DFT results

Formula & Symmetry & Case & Theory & Remark & Result & experimental value \\
\hline
MgAl$_{10}$O$_{16}$ & R3m & - & evGW0@r²SCAN & - & theoretical electronic band gap 7.91 eV & - \\
Sc$_{4}$Ir$_{2}$Mg & R$\bar{3}$m & - & PET-OMAD-S (machine-learned potential) & - & elastic stiffness constant C$_{44}$ 37.83 GPa; ν (Hill average) 0.381; polycrystalline longitudinal elastic wave velocity v$_{l}$ 4.433 km/s; transverse sound velocity v$_{t}$ of the polycrystalline aggregate 1.943 km/s; θ$_{D}$ from the mean sound velocity 243.9 K & - \\
MnRhCoGe & F$\bar{4}$3m & -2% uniaxial strain along [111] & DFT-PBEsol & - & theoretical electronic band gap 0.00 eV & - \\
HfZnGa$_{2}$ & P4/mmm & - & DFT-PBEsol & - & K$_{0}$ 118 GPa & - \\
Rb2LiAuH6 & I4/mmm & +0.5% uniaxial strain along [100] & DFT (r2SCAN) & - & volume per atom 16.0 Å³ per atom & - \\
TiMn4Al & F-43m & - & rSCAN & - & density of states within about 0.2 eV of the Fermi energy 1.222 states/eV per atom & - \\
Hf$_{2}$NbTe$_{6}$ & P$\bar{3}$1c & - & DFT (LDA) & - & density of states within about 0.4 eV of the Fermi energy 0.550 states/eV per atom & - \\
Fe$_{6}$Al$_{2}$SnPb$_{3}$ & Imm2 & at 9 GPa & DFT (r2SCAN) & - & magnetic moment per atom 1.07 μB/atom & - \\
CsBi4Te6 & C2/m & -1% biaxial strain in the (100) plane & DFT-PBEsol & - & theoretical electronic band gap 0.29 eV & unstrained CsBi4Te6 (C2/m): band gap = 0.08 eV (approximate) \\
Ca$_{2}$Pt$_{2}$Al & Immm & -1.5% uniaxial strain along [001] & DFT (LDA) & - & density of states within about 0.2 eV of the Fermi energy 0.413 states/eV per atom & - \\
W$_{2}$Mo$_{2}$Se$_{3}$Te$_{5}$ & P3m1 & - & optB88-vdW & - & m$_{h}$* (harmonic average over directions) 1.686 m_0 & - \\
MgCdTe2 & Amm2 & - & WC & - & effective mass of electrons 0.14 m_0 & - \\
Ti$_{3}$Co$_{5}$Al$_{2}$ & P4/mmm & -1.2% biaxial strain in the (001) plane & PET-OMat-S (machine-learned potential) & - & energy difference ΔE with respect to the unstrained lattice 2.825 meV/atom; mean biaxial stress (tension positive) -2.934 GPa & - \\
Sb$_{4}$SSe$_{3}$Te$_{2}$ & R3m & -2% biaxial strain in the (0001) plane & TASK & - & m$_{h}$* (harmonic average over directions) 1.033 m_0 & - \\
B$_{4}$N$_{3}$P & Amm2 & - & DFT (r2SCAN) & - & transverse sound velocity v$_{t}$ of the polycrystalline aggregate 8.937 km/s; θ$_{D}$ from the mean sound velocity 1503 K & - \\
Sr$_{2}$TiNbO$_{6}$ & C2/m & - & DFT-PBEsol & - & density of states within about 0.2 eV of the Fermi energy 0.207 states/eV per atom & - \\
TiIrO$_{4}$ & I4$_{1}$md & - & BEEF-vdW & - & density of states within about 0.4 eV of the Fermi energy 0.432 states/eV per atom & - \\
tetragonal potassium niobate & - & +5.4% shear strain between [110] and [001] & hybrid DFT (HSE06) & - & theoretical electronic band gap 3.41 eV & - \\
ordered Cs$_{1.5}$Rb$_{0.5}$Se & I$\bar{4}$2d & - & HISS+SOC & doubtful: it includes the strain energy of another functional's geometry & energy difference ΔE with respect to the P$\bar{4}$m2 ordered configuration -1.060 meV/atom & - \\
PbHg5S2Te4 & P3m1 & - & DFT-PBEsol & - & D$_{calc}$ 7.507 g/cm3; average nearest-neighbour interatomic distance 2.727 Å; lattice parameter along the a axis 4.450 Å; cell parameter along the c axis 23.02 Å; ⟨d⟩ from the Pb site to its 4 NNs 3.107 Å & - \\
Ti5Si & Cmmm & - & PBEsol+DMFT & - & largest persistent d-electron local moment in the paramagnet 0.215 μB; largest instantaneous d-shell magnetic moment 1.677 μB; quasiparticle mass enhancement 1/Z 1.232 & - \\
Fr$_{4}$AgBr$_{3}$ & Cmmm & - & TASK & doubtful & effective mass of electrons 0.67 m_0 & - \\
Y$_{5}$AuIn$_{4}$ & P4/mmm & - & PET-OMat-S (machine-learned potential) & - & elastic stiffness constant C$_{44}$ 41.57 GPa; ν (Hill average) 0.300; polycrystalline longitudinal elastic wave velocity v$_{l}$ 3.723 km/s; transverse sound velocity v$_{t}$ of the polycrystalline aggregate 1.990 km/s; θ$_{D}$ from the mean sound velocity 223.3 K & - \\
Y4Sb3Bi & P2/c & - & rMS-RPBEl & doubtful: it includes the strain energy of another functional's geometry & formation enthalpy -1.15 eV per atom & - \\
Ru$_{3}$Ni & P4/mmm & - & DFT-PBEsol & - & lowest optical phonon frequency at Γ (imaginary shown as negative) 144.7 1/cm & - \\
FeIr$_{4}$Ni$_{2}$Pd & Pm & - & DFT-PBEsol & - & volume per atom 13.0 Å³ per atom & - \\
UMn2Ge2 & I4/mmm & +2.4% biaxial strain in the (001) plane & hybrid DFT (HSE06) & - & magnetic moment per atom 2.22 μB/atom & unstrained UMn2Ge2 (I4/mmm): saturation moment per atom = 1.23 μB (single crystal, pulsed-field magnetisation along the easy c axis) \\
CaPbTl2Se2Br2 & R3m & - & PBE0 & - & theoretical E$_{g}$^dir 2.516 eV & - \\
Ta$_{3}$Rh$_{5}$ & Cmmm & -2.4% biaxial strain in the (010) plane & DFT (r2SCAN) & doubtful & energy difference ΔE with respect to the unstrained lattice 22.90 meV/atom & - \\
K$_{2}$SI$_{3}$Br$_{3}$ & Fmm2 & +2.4% biaxial strain in the (001) plane, other dimensions held & rMS-RPBEl & - & effective mass of electrons 0.37 m_0 & - \\
Mg$_{4}$La$_{4}$BiP$_{3}$O$_{2}$ & Amm2 & - & hybrid DFT (HSE06) & - & volume per atom 20.5 Å³ per atom & - \\
Cd4HgZnSe6 & P3m1 & - & SG4 & - & VRH shear modulus G 14.75 GPa; E$_{VRH}$ 40.45 GPa; elastic stiffness constant C$_{11}$ 71.56 GPa; elastic stiffness constant C$_{12}$ 44.03 GPa; elastic stiffness constant C$_{13}$ 38.54 GPa & - \\